Calculated properties

DFT-PBEsol gives Sr₂LiO₂I (#166) a static dielectric constant of 7.7. SevenNet-l3i5 (machine-learned potential) gives Sn₅STe₄ (#160) a ΔH_f of -0.31 eV atom⁻¹. DFT-PBEsol predicts that Zr2IrRu3 (R-3m) (+1.5% biaxial strain in the (0001) plane) has a cell volume per atom of 16.4 Å³/atom. HSEsol predicts that ZrRuCoAl (F-43m) (on the lattice of ZrRuCoGa) has a largest local magnetic moment (spin contribution) of 0.001 Bohr magnetons. SevenNet-l3i5 (machine-learned potential) predicts that Hf₂Ir₂CoNiAl₂ (#115) (remark: doubtful: it relaxed to a cell whose proportions differ from the given one's by over 8%) has a ΔH_f of -0.81 eV atom⁻¹. DFT-r2SCAN gives MnFeCo₃Ni₃ (#65) a DOS near E_F (about ±0.4 eV) of 0.725 states/eV per atom, a DOS spin polarization near E_F of -50.72 % and a largest local magnetic moment (spin contribution) of 3.275 Bohr magnetons. Experiment gives Ga0.6In0.4P (alloy, F-43m) an optical gap of 1.85 eV (continuous film 3-3.5 nm thick on GaP(111), ion-implanted and annealed, light absorption edge extrapolation). DFT-HSE06 gives In₂Ga₃P₅ (#44) (-0.8% biaxial strain in the (100) plane) a calculated smallest valence-to-conduction band gap at the same k-point of 2.044 eV, a hole effective mass (harmonic mean over directions) of 0.222 m_e, a strain-induced change in total energy of 1.542 meV/atom and an average of the two in-plane principal stresses (tension taken as positive) of -1.390 GPa. In experiments on C7H3F2N (P21/m) at ambient pressure, the volume is 11.80 Å³/atom (172 K, diffraction). r2SCAN+D3(BJ) gives C₇H₃F₂N (#11) (at 4 GPa) a cell volume per atom of 9.4 Å³/atom.